DFT results

DFT-LDA predicts that ZrHfN2 (P-6m2, no. 187) (remark: doubtful) has a ⟨vF⟩ of 4.869 10⁵ m/s. r2SCAN+SOC gives A15 Mo3Ga (Pm-3n, no. 223) a ΔEf of -0.19 eV per atom. When it is measured, the formation enthalpy is -66.4 kJ/mol (powder, high-temperature direct synthesis calorimetry).